Computed values

* coesite (silicon dioxide) (space group C2/c, no. 15), -4.5% biaxial strain in (001), no Poisson relaxation: MACE-MPA-0 (machine-learned potential) (remark: without LO-TO splitting) highest-frequency Γ mode without LO–TO splitting 1311 1/cm; vs measured: unstrained SiO2 (P42/mnm): highest zone-centre phonon = 966.2 cm⁻¹ (Raman)
* HfVSe4 (space group P2/m, no. 10): PBE+D3(BJ) degree of spin polarisation around EF 69.59 %, highest spin moment of any atom 1.231 μ_B
* full-Heusler MnFe2Si, -1% axial strain in the [111] direction: PBEsol magnetic moment 0.75 μ_B/atom; vs measured: unstrained MnFe2Si (Fm-3m): saturation moment per atom = 0.625 μB (isothermal magnetization at 100 K)
* B2 CoGa: r2SCAN unit-cell parameter a 2.844 angstrom, density ρ 9.289 g/cm^3, mean NN distance 2.463 angstrom, minimum distance from Co to its nearest neighbors 2.463 angstrom, first-shell Co bond distance (max.) 2.463 angstrom; vs measured: a = 2.87 Å (CsCl (B2) type)
* Li4Cl3Br (space group Cmmm, no. 65), -3% axial strain in the [100] direction: vdW-DF2 frequency of the lowest Γ-point optical mode (negative values denote imaginary frequencies) 89.18 1/cm
* Al4N3As (space group Pmm2, no. 25), fixed Ga4N3As cell: PBEsol (remark: doubtful: the k-mesh, or the interpolation on it, may be too coarse) electronic density of states near the Fermi level (within about 0.2 eV) 0.104 states/eV per atom
* MoGe (space group P213): PBEsol density ρ 9.256 g/cm^3, mean NN distance 2.485 angstrom, unit-cell parameter a 4.946 angstrom, mean bond length between the Mo site and its 13 nearest neighbours 2.830 angstrom
* SnPb3 (space group P3m1): LDA (remark: doubtful) density of states at the Fermi level 0.229 states/eV per atom